CsTbCdSe3 in Cmcm by hybrid DFT (HSE06) (remark: 4f levels left out) -> calculated least direct gap 3.06 eV; vs measured: band gap = 2.67 eV (single crystal, (010) face)
chalcopyrite CdGeP2 in I-42d by DFT (r2SCAN) -> calculated least direct gap 1.25 eV; vs measured: band gap = 1.72 eV (chalcopyrite, 298 K, direct)
ZnAs2 in P21/c by DFT (r2SCAN) -> calculated least direct gap 0.52 eV; vs measured: band gap = 0.98 eV (300 K, exciton line in transmission plus binding energy)
sillenite-type TiBi12O20 by DFT (PBEsol) -> calculated least direct gap 2.70 eV
calcium zinc oxysulfide in P63mc by r2SCANh -> calculated least direct gap 4.07 eV; vs measured: band gap = 3.7 eV (hexagonal)
tetragonal bismuth oxyiodide, geometry from r2SCAN plus rVV10 nonlocal correlation by G₀W₀@PBE -> calculated least direct gap 2.85 eV; vs measured: smallest direct gap = 1.94 eV (298 K, optical absorption)
SrAl2O4 in P21 by DFT (PBEsol) -> calculated least direct gap 4.29 eV; vs measured: optical gap = 6.5 eV (onset of fundamental absorption in VUV spectra)
tetragonal strontium carbide by AM05 -> calculated least direct gap 2.35 eV